Simulation summary

r2SCAN+rVV10 run on K2Ni3Se4 [Fddd, orthorhombic] finished: atomic volume = 22.5 Å3/atom
r2SCAN meta-GGA run on Fe2GeO5 [I41/amd, tetragonal] finished: atomic volume = 12.0 Å3/atom
r2SCAN+U+rVV10 run on ZnMnCl4 [Fdd2, orthorhombic] finished: atomic volume = 21.2 Å3/atom
r2SCAN meta-GGA run on FePd6Al [Fm-3m] finished: atomic volume = 14.4 Å3/atom
r2SCAN+rVV10 run on Cs2CaBr4 [I4/mmm], no spin finished: atomic volume = 40.3 Å3/atom
r2SCAN+U run on LaAcFe2O6 [R-3] finished: atomic volume = 12.4 Å3/atom
DFT (PBE) run on Ca2SnO4 [Pbam] finished: atomic volume = 13.4 Å3/atom [lab value: volume = 13.02 Å³/atom (diffraction)]
DFT (PBE) run on LaFe2Rh2 [I4/mmm, tetragonal] finished: atomic volume = 18.4 Å3/atom
r2SCAN meta-GGA run on Cs4BSe2I3 [P2/m, monoclinic] finished: atomic volume = 45.3 Å3/atom
DFT (PBE) run on RuIr2Zn [P63/mmc, hexagonal], no spin finished: atomic volume = 14.2 Å3/atom
HSE06 hybrid DFT run on CsMo3Se3 [P63/m, hexagonal] finished: atomic volume = 26.5 Å3/atom
DFT (PBE) run on Ta3IrB4 [Pmmm, orthorhombic], no spin finished: atomic volume = 11.0 Å3/atom
r2SCAN+rVV10 run on NaAgBi2Te4 [P2/m] finished: atomic volume = 30.4 Å3/atom
r2SCAN meta-GGA run on YCd4O(BO3)3 [Cm] finished: atomic volume = 11.9 Å3/atom [lab value: volume = 11.94 Å³/atom (293 K, diffraction)]
r2SCAN+U+rVV10 run on LiMnSi2O6 [C2/c, monoclinic] finished: atomic volume = 10.2 Å3/atom
r2SCAN+U run on iron antimonate (FeSbO4) [Cm, monoclinic] finished: atomic volume = 11.1 Å3/atom